Calculated properties

SrMg2P2 in P-3m1, +2.4% uniaxial strain along [0001], other dimensions held
functional: GLLB-SC
calculated smallest direct gap: 3.690 eV

CsRbLi2Se2 in P4mm, on the lattice of CsRbLi2S2
functional: G0W0+BSE
refractive index at 589 nm including excitonic effects: 2.117

Ag3PO4 in I-42m
functional: HSE06
calculated band gap: 1.67 eV

HfMg2S3O in Cm
functional: PBEsol
hole effective mass (harmonic mean over directions): 0.602 m₀
G_VRH: 21.17 GPa
Young's modulus (Voigt–Reuss–Hill average): 50.65 GPa
polycrystalline Poisson's ratio ν (Hill average): 0.196
polycrystalline longitudinal elastic wave velocity vl: 3.787 km s⁻¹

double perovskite Ba2ScTaO6 in Fm-3m
functional: HSE06
calculated smallest direct gap: 4.647 eV
measured: band gap = 4.66 eV (powder, diffuse reflectance)

ZrCaGeO5 in C2/c, (001) in-plane biaxial strain of +1.6%
functional: r²SCAN
static dielectric constant: 21.4

chalcopyrite SnZnAs2
functional: LDA
remark: without LO-TO splitting
highest phonon wavenumber at q = 0 (without LO–TO splitting): 252 cm-1

GaSnSr2Si in Pm
functional: BEEF-vdW
volume: 28.6 Å^3/atom

In2NAs in Pmc2_1, at the lattice parameters of In2NP
functional: r²SCAN
average nearest-neighbor distance: 2.262 Å
mean As-site bond distance (CN = 4): 2.566 Å

In2Rh in P4/mmm
functional: r²SCAN
frequency of the lowest Γ-point optical mode (negative values denote imaginary frequencies): 83.06 cm-1

MnV2Hf in Immm
functional: HSEsol
calculated band gap: 0.00 eV

Ca2HgGe in I4/mmm
functional: r²SCAN
volume: 25.3 Å^3/atom

HfSiGe2O8 in Cmm2
functional: PBEsol
electron band mass: 0.34 m₀

Na2LiTl2Br5 in C2/m
functional: PET-MAD-S 1.6 (machine-learned potential)
Debye temperature ΘD from the average sound velocity: 141.9 K

Cd2Cu4SiGeS8 in Pm
functional: HSE06
lattice parameter along the a axis: 6.296 Å
unit-cell parameter b: 7.689 Å
lattice parameter c: 6.548 Å
D_calc: 4.380 g cm⁻³
average nearest-neighbor distance: 2.263 Å
angle between the a and c axes of the conventional cell: 90.08 degrees

BaSrSe2O8 in R-3
functional: r2SCAN+D3(BJ)
remark: without LO-TO splitting
highest phonon wavenumber at q = 0 (without LO–TO splitting): 895 cm-1

AlZn2SrSi in Imm2
functional: PET-OMat-S (machine-learned potential)
volume: 20.0 Å^3/atom

Y2SnS in R-3m, on the lattice of Y2GeS
functional: PBEsol
average nearest-neighbor distance: 2.774 Å
mean Sn-site bond distance (CN = 6): 2.936 Å

ZnHgCdTe3 in Pmm2
functional: PBEsol
G_VRH: 16.71 GPa
Young's modulus (Voigt–Reuss–Hill average): 44.52 GPa
polycrystalline Poisson's ratio ν (Hill average): 0.332
polycrystalline longitudinal elastic wave velocity vl: 3.179 km s⁻¹
transverse elastic wave velocity in the polycrystal: 1.594 km s⁻¹

CdZn3Se4 in R3m, -1.2% biaxial strain in the (11-20) plane
functional: HSE06
calculated smallest direct gap: 1.880 eV
E_strain: 2.378 meV/atom
average in-plane stress (tensile positive): -1.299 GPa
measured: CdZn3Se4 (alloy, F-43m): band gap = 2.46 eV (film, 15 K, photoluminescence)

Pb3GaIn2Zn2Sr2 in C2
functional: PBEsol
mean density of states in a window of roughly ±0.2 eV centred on EF: 0.344 states/eV per atom
G_VRH: 12.36 GPa
Young's modulus (Voigt–Reuss–Hill average): 33.77 GPa
polycrystalline Poisson's ratio ν (Hill average): 0.366
polycrystalline longitudinal elastic wave velocity vl: 2.773 km s⁻¹
transverse elastic wave velocity in the polycrystal: 1.275 km s⁻¹

BaCdSn2Te4 in P2/m
functional: PET-OMAD-S (machine-learned potential)
volume: 33.1 Å^3/atom

Ga3Co2Nb3 in P-62m
functional: LDA
total magnetic moment per atom: 0.00 μB per atom

MgS2 in R-3m
functional: PET-MAD-S 1.6 (machine-learned potential)
highest zone-center phonon frequency of the computed cell: 508.5 cm-1

V2LuErO8 in I-4
functional: PBEsol
maximum spin magnetic moment on a single atom: 2.884 μB

Be2Li3NaS4 in Cm, at p = 8 GPa
functional: LDA
calculated band gap: 3.95 eV

TiTaN2 in P-62m
functional: MS2
mean density of states in a window of roughly ±0.4 eV centred on EF: 0.595 states/eV per atom

RhMnBaP2 in I-4m2
functional: PBEsol
remark: without LO-TO splitting
highest phonon wavenumber at q = 0 (without LO–TO splitting): 402 cm-1

Zr3GaN in Cmcm
functional: PET-OMat-S (machine-learned potential)
G_VRH: 81.03 GPa
Young's modulus (Voigt–Reuss–Hill average): 202.8 GPa
polycrystalline Poisson's ratio ν (Hill average): 0.251
polycrystalline longitudinal elastic wave velocity vl: 5.953 km s⁻¹
transverse elastic wave velocity in the polycrystal: 3.432 km s⁻¹
Debye temperature ΘD from the average sound velocity: 439.0 K

ZnBa3O4 in R-3c
functional: HSE12s
calculated band gap: 3.64 eV

NaGeO6I in P312
functional: r²SCAN
static dielectric constant: 7.4

AlCuRuNb in F-43m
functional: PET-OMAD-S (machine-learned potential)
remark: without LO-TO splitting
highest phonon wavenumber at q = 0 (without LO–TO splitting): 282 cm-1